At the HSE06 level, calcium metavanadate [C2/m] shows a calculated largest spacing between adjacent energy levels near the Fermi level of 4.508 eV and a calculated HOMO-LUMO gap of 4.508 eV.
According to r2SCAN, Cr2SrK2O8 [R-3m] has a calculated largest spacing between adjacent energy levels near the Fermi level of 3.139 eV and a calculated HOMO-LUMO gap of 3.139 eV.
According to PBEsol, a Ba dopant on a Cs site in PtCs2F4Cl2 [I4/mmm] (1 in 8) has a calculated largest spacing between adjacent energy levels near the Fermi level of 1.773 eV and a calculated HOMO-LUMO gap of 0.000 eV.
According to r2SCAN, NpLi3O4 [Fmmm] has a calculated largest spacing between adjacent energy levels near the Fermi level of 0.977 eV and a calculated HOMO-LUMO gap of 0.000 eV.
According to HSE06, Cd2Hg2ZnS5 [Cm] has a calculated largest spacing between adjacent energy levels near the Fermi level of 1.445 eV and a calculated HOMO-LUMO gap of 1.445 eV.
At the HSE06 level, a neutral S-on-Te antisite defect in HgCd2S2Te [Imm2] (30-atom cell) shows a calculated largest spacing between adjacent energy levels near the Fermi level of 0.982 eV and a calculated HOMO-LUMO gap of 0.982 eV.
According to r2SCAN, a neutral vacant Pb site (site 2 of 3) in ordered PbS0.2Te0.8 [C2/m] (30-atom cell) has a calculated largest spacing between adjacent energy levels near the Fermi level of 1.290 eV and a calculated HOMO-LUMO gap of 0.000 eV.
According to PBEsol+D3(BJ), a neutral vacant In site (6-fold site) in barium indium oxide [Pmm2] (36-atom cell) (remark: doubtful: the moment doesn't fit the electron count, so bands are partly filled on this k-mesh) has a calculated largest spacing between adjacent energy levels near the Fermi level of 1.026 eV and a calculated HOMO-LUMO gap of 0.000 eV. In experiments on Ba2In2O5 (Ima2), the optical gap is 2.94 eV (at an unstated temperature, by diffuse reflectance spectroscopy, on a polycrystal).
According to DD-RSH-CAM, ordered AgTe0.5S1.5 [Cc] (remark: doubtful: the step to a band edge, which was taken from another method's bands, may not hold here) has a calculated largest spacing between adjacent energy levels near the Fermi level of 2.798 eV and a calculated HOMO-LUMO gap of 2.798 eV.
At the HSE06 level, Ga substituting for Hg in KHgC2N2I [Cmcm] (1 in 6) (remark: doubtful) shows a calculated largest spacing between adjacent energy levels near the Fermi level of 1.954 eV.
According to r2SCAN+D3(BJ), a neutral vacant In site (site 1 of 2) in In2CdS2Se2 [C2] (35-atom cell) has a calculated largest spacing between adjacent energy levels near the Fermi level of 0.443 eV and a calculated HOMO-LUMO gap of 0.000 eV. As measured, undoped In2CdS2Se2 (phase not stated) has a band gap of 1.95 eV (298 K).
According to HSE06, CsHF [C2/m] has a calculated largest spacing between adjacent energy levels near the Fermi level of 7.144 eV and a calculated HOMO-LUMO gap of 7.144 eV.
According to TASK, a Ra dopant on a Rb site (5-fold site) in RbSO2H [C2/m] (1 in 8) (remark: doubtful) has a calculated largest spacing between adjacent energy levels near the Fermi level of 2.142 eV.
According to PBE0, a Ti dopant on an In site in InSbF6 [C2/m] (1 in 4) (remark: doubtful: it relaxed to a cell whose proportions differ from the given one's by over 8%) has a calculated largest spacing between adjacent energy levels near the Fermi level of 3.061 eV, a calculated HOMO-LUMO gap of 3.061 eV, a M_tot per cell of 1 μB and a largest atomic spin magnetic moment of 0.773 μB.
According to r2SCAN+D3(BJ)-ATM, a Nb dopant on a Zn site in hexagonal zinc(II) sulfide (1 in 18) has a calculated largest spacing between adjacent energy levels near the Fermi level of 1.505 eV and a calculated HOMO-LUMO gap of 0.000 eV. When undoped ZnS (2H, P63mc) is measured, the band gap is 3.91 eV (2 K, gap at Gamma).
According to DD-RSH-CAM, Cd substituting for Na in Na2MgH4Se2O10 [P-1] (1 in 4) (remark: doubtful) has a calculated largest spacing between adjacent energy levels near the Fermi level of 4.969 eV.
According to evGW@r2SCAN, Ba substituting for Ca in CaAl2S4 [I422] (1 in 4) has a calculated largest spacing between adjacent energy levels near the Fermi level of 5.758 eV and a calculated HOMO-LUMO gap of 5.758 eV. As measured, undoped CaAl2S4 (Fddd) has a band gap of 4.63 eV (single crystal, 300 K, optical energy gap).
At the HSE06 level, a Be dopant on a Ni site in wolframite-type nickel(II) molybdate (1 in 4) (remark: not the ground state) shows a calculated largest spacing between adjacent energy levels near the Fermi level of 3.167 eV, a calculated HOMO-LUMO gap of 3.167 eV, a M_tot per cell of 6 μB and a largest atomic spin magnetic moment of 1.736 μB. As measured, undoped NiMoO4 (P2/c) has a band gap of 1.7 eV (polycrystal, 295 K, optical reflectance edge).
According to PBEsol+U, a two-dimensional (2D) nanosheet of uranium difluoride dioxide has a calculated largest spacing between adjacent energy levels near the Fermi level of 4.261 eV and a calculated HOMO-LUMO gap of 4.261 eV.
At the HSE06 level, K2CaHfSe4 [P2/m] shows a calculated largest spacing between adjacent energy levels near the Fermi level of 1.736 eV and a calculated HOMO-LUMO gap of 1.736 eV.
According to LDA, Mg2InVO6 [R3] has a calculated largest spacing between adjacent energy levels near the Fermi level of 1.809 eV and a calculated HOMO-LUMO gap of 1.809 eV.
At the LDA level, trirutile-type magnesium ditantalate shows a calculated largest spacing between adjacent energy levels near the Fermi level of 2.819 eV and a calculated HOMO-LUMO gap of 2.819 eV. Experiment gives it an optical gap of 4.28 eV (at an unstated temperature, from the absorption edge in transmission, on a single crystal).
At the DSH level, strontium zirconium oxide [C2/m] shows a calculated largest spacing between adjacent energy levels near the Fermi level of 6.790 eV and a calculated HOMO-LUMO gap of 6.790 eV.
According to HSE06, a neutral vacant Ba site in Gd2BaO4 [Fd-3m] (28-atom cell) has a calculated largest spacing between adjacent energy levels near the Fermi level of 3.744 eV, a calculated HOMO-LUMO gap of 0.679 eV, a M_tot per cell of 54 μB and a largest atomic spin magnetic moment of 6.841 μB.